magnesium ditelluride in Pnnm; r²SCAN+D3(BJ)-ATM; volume 30.0 Å³ per atom [experiment: MgTe2 (Pa-3): volume = 28.89 Å³/atom (diffraction)]
ScAu4 in I4/m; BEEF-vdW; volume 18.6 Å³ per atom
AsLiO5Zr in C2/c; hybrid DFT (HSE06); volume 13.4 Å³ per atom
lead metastannate in R-3, at 9 GPa; PET-OMAD-S (machine-learned potential) (remark: doubtful: it relaxed to a cell whose proportions differ from the given one's by over 8%); volume 14.0 Å³ per atom [experiment: PbSnO3 (Fd-3m) at ambient pressure: volume = 15.39 Å³/atom (diffraction)]
full-Heusler InNi2Sc; SevenNet-0 (machine-learned potential); volume 15.5 Å³ per atom
Cd3S2Se2Zn in R3m; DFT-LDA; volume 24.2 Å³ per atom
CoRuSi3V in R3m; SevenNet-0 (machine-learned potential); volume 14.4 Å³ per atom
Cd3S3Te2Zn2 in C2; DFT (PBEsol); volume 25.5 Å³ per atom